First-principles data

1. LiMnO2 (space group R3m): CHGNet 0.3.0 (machine-learned potential) (remark: not the ground state) atomic volume 9.9 A^3/atom; vs measured: LiMnO2 (Pmmn): volume = 9.23 Å³/atom (diffraction)
2. InGaAlP₃ (space group C222): PBEsol (remark: doubtful) electron effective mass m* 0.20 m₀
3. TiVSe₂Te₂, freestanding sheet: LDA density of states within about 0.2 eV of the Fermi energy 0.693 states/eV per atom, spin polarization around the Fermi energy 29.56 %, largest on-site spin moment 0.800 Bohr magnetons
4. 3C-SiC (space group F4̄3m): r2SCAN E − E(Cm) -302.6 meV per atom
5. RbZn4As3 (space group P4/mmm), -0.75% biaxial strain in the (001) plane: PBE εzz (z normal to the (001) plane) 0.535 %
6. WMoO6 (space group P4mm), -1.2% biaxial strain in the (001) plane: PBE average of the two in-plane principal stresses (tension taken as positive) -4.291 GPa
7. zinc-blende CdS (space group F-43m): PBE+D3(BJ) theoretical bandgap energy 1.12 eV; vs measured: band gap = 2.42 eV (sphalerite, 298 K)
8. MoSnSe4 (space group P2/m): LDA theoretical bandgap energy 0.00 eV
9. In₄TeSeS₂ (space group P3m1): r2SCAN+D3(BJ)+SOC electron effective mass m* 0.14 m₀
10. Sc₆Se₂Te₇ (space group C2/m): rev-vdW-DF2 theoretical minimum direct energy gap 1.163 eV
11. MgCd₂Co₃O₆ (space group P3m1): PBE E_form -1.05 eV/atom
12. CsKMgSe₂ (space group P4̄m2): HSE06@PBE theoretical bandgap energy 2.49 eV
13. Sn₂GeC (space group Pmm2): PBE frequency of the lowest Γ-point optical mode (negative values denote imaginary frequencies) 74.39 cm^-1
14. galena (PbS) (space group Fm3̄m), +3.6% strain applied along the [111] axis: PBE cell parameter a 6.035 Å, calculated density 7.240 g/cm^3, mean distance to the closest neighbouring atom 3.018 Å, d_min(S–first shell) 3.018 Å, maximum first-shell S–neighbour separation r_max 3.018 Å, mean ε_trans -1.144 %; vs measured: unstrained PbS (Fm-3m): a = 5.94 Å (295 K, synchrotron X-ray powder diffraction); unstrained PbS (galena, Fm-3m): density = 7.597 g/cm³ (298 K)
15. Sn₂SiGe₃ (space group P3m1), under biaxial strain of -0.75% in the (0001) plane: GFN1-xTB (tight binding) strain energy per atom 1.088 meV per atom, average of the two in-plane principal stresses (tension taken as positive) -0.885 GPa
16. ScBN₂ (space group P3m1): PET-OMat-S (machine-learned potential) atomic volume 10.3 A^3/atom
17. RuCoNi2Si8 (space group R3m), at 8 GPa: PBEsol atomic volume 12.7 A^3/atom
18. Ba₆GeN₂Te (space group P6̄m2), under biaxial strain of -0.5% in the (0001) plane: PBE cell parameter a 7.585 Å, lattice parameter c 6.741 Å, calculated density 5.202 g/cm^3, mean distance to the closest neighbouring atom 2.917 Å, d_min(N–first shell) 2.691 Å, maximum first-shell N–neighbour separation r_max 2.708 Å
19. CuPt-ordered InGaSb₂: PBE (remark: doubtful) G_Hill 22.10 GPa, E_VRH 55.93 GPa, Poisson's ratio (Voigt–Reuss–Hill average) 0.265, empirical Vickers hardness estimate 3.337 GPa, longitudinal wave velocity of the polycrystalline aggregate 3.599 km/s, isotropic aggregate VS 2.034 km/s
20. SnS₂ (space group I4̄2d): HSE06+D3(BJ) theoretical minimum direct energy gap 2.652 eV; vs measured: SnS2 (CdI2 type, P-3m1): smallest direct gap = 2.88 eV (single crystal, forbidden direct transitions, optical absorption)
21. CsAu₃O₂ (space group P3̄m1): TPSS theoretical bandgap energy 2.08 eV
22. CoNi4Si10 (space group C2/m): MACE-MPA-0 (machine-learned potential) G_Hill 56.64 GPa, E_VRH 153.5 GPa
23. TiWN (space group P31m), under biaxial strain of +2.4% in the (0001) plane: PET-MAD-S 1.6 (machine-learned potential) atomic volume 12.3 A^3/atom
24. YAu (space group Pm3̄m), at the lattice parameters of YCu: PBEsol density of states within about 0.2 eV of the Fermi energy 0.627 states/eV per atom, average Fermi velocity 6.291 10⁵ m/s